## UCrKO6 (P2_1/c)
r2SCAN+U results
largest atomic moment: 0.80 μB
magnetisation: 0.00 T
lead of parallel spins over the best other order: -2 meV per magnetic atom

## MnLaO3 (P2_1/c)
r2SCAN+U fit to orders results
magnon bandwidth by the fit to orders: 229 meV
Curie-Weiss temperature by the fit to orders: 858 K
spin-wave stiffness by the fit to orders: 238 meV Å²
experiment: MnLaO3 (Pnma): Curie-Weiss temperature 52 K

## Ag2BaSnSe4 (I222)
r2SCAN+rVV10 results
volume: 27.8 Å³ per atom
experiment: volume 27.81 Å³/atom (298 K, diffraction)

## K4(B3H8)2(B12H12) (C2/m)
r2SCAN results
volume: 10.7 Å³ per atom

## ZrSe2 (P-3m1)
PBE results
density: 4.81 g/cm³
cohesive energy: 5.17 eV/atom
experiment: density 5.48 g/cm³ (hexagonal), cohesive energy 5.09 eV per atom (heats of formation)

## Bi2LuO4F (I-4m2)
HSE06 results
volume: 16.2 Å³ per atom

## marcasite MnSb2
PBE results
density: 7.44 g/cm³
energy above competing phases: 11 meV/atom
cohesive energy: 3.09 eV/atom
states at Fermi level: 0.76 per eV per atom

## FeNaO2 (P3_121)
r2SCAN+U results
volume: 13.3 Å³ per atom
experiment: FeNaO2 (Pna21): volume 13.60 Å³/atom (diffraction)

## GaLiSi (F-43m)
r2SCAN results
volume: 16.8 Å³ per atom
experiment: volume 18.83 Å³/atom (diffraction)

## 6R-PbI2 (R-3m)
vdW-DF-cx results
volume: 42.0 Å³ per atom
experiment: volume 41.84 Å³/atom (diffraction)

## MgMnB2O5 (P-1)
r2SCAN+U results
net magnetic moment: 0.00 μB per atom

## Pt3Ac5 (P6_3/mcm)
r2SCAN+rVV10 results
volume: 30.8 Å³ per atom